Computed values

When HfIrPtNi (Pmmm) is calculated with HSE06, the net magnetic moment is 0.2 μB/atom.
We ran mBEEF on LiScNiGe (F$\bar{4}$3m) (fixed LiScNiSi cell) and found that its net magnetic moment is 0.0 μB/atom.
When LaMnSbO$_{6}$ (P312) ((10$\bar{1}$0) biaxial strain, ε = -1%) is calculated with HSE06, the net magnetic moment is 0.3 μB/atom.
When Fe9Ge (C2/m) (at 20 GPa) is calculated with HSE06, the net magnetic moment is 2.4 μB/atom.
When TaIrTiAl (F$\bar{4}$3m) is calculated with HSE06 (remark: not the ground state), the net magnetic moment is 0.8 μB/atom.
We ran AM05 on Ce$_{3}$GaN (Pm$\bar{3}$m) and found that its net magnetic moment is 0.3 μB/atom.
When MgMn$_{2}$Se$_{2}$Te (Imm2) (fixed MgZn$_{2}$Se$_{2}$Te cell) is calculated with HSE06, the net magnetic moment is 1.7 μB/atom.
When MnZn$_{3}$Te$_{4}$ (P$\bar{4}$2m) ((110) biaxial strain, ε = -1.6%) is calculated with PBEsol, the net magnetic moment is 0.0 μB/atom.
When Mn$_{3}$Co$_{4}$Ge (I4/mmm) (+1.6% biaxial strain parallel to (100), zero out-of-plane strain) is calculated with PBEsol, the net magnetic moment is 1.6 μB/atom.
We ran r2SCAN on Co$_{3}$AlNi$_{2}$ (P3m1) and found that its net magnetic moment is 1.1 μB/atom.
When CoPt (P4/mmm) is measured, the net moment is 1.2 μB/atom. When L10 CoPt (P4/mmm) is calculated with LDA+SOC, the net magnetic moment is 1.0 μB/atom.
Experiment gives unstrained GdTaO4 (C2/c) a saturation moment per atom of 1.147 μB (powder, saturating magnetisation at 2 K and 9 T). We ran PBEsol+SOC on GdTaO4 (P2/c) (+2% biaxial strain in the (001) plane) and found that its net magnetic moment is 1.2 μB/atom.
When Y$_{2}$NiAuC (P4/mmm) (fixed Y$_{2}$NiCuC cell) is calculated with optB86b-vdW, the net magnetic moment is 0.0 μB/atom.
Experimentally, unstrained NiTiO3 (R-3) has a saturation moment per atom of 0.446 μB (in a saturating field, 1.5 K, pulsed-field magnetisation). We ran LDA on ilmenite-type nickel titanium oxide ([1$\bar{1}$00] axis strained uniaxially by +4.5%) (remark: not the ground state) and found that its net magnetic moment is 0.4 μB/atom.
When Zr4VWN6 (C2/m) is calculated with HSE06 (remark: not the ground state), the net magnetic moment is 0.2 μB/atom.
When CeTaSbO (P4/nmm) is calculated with HSE06, the net magnetic moment is 0.2 μB/atom.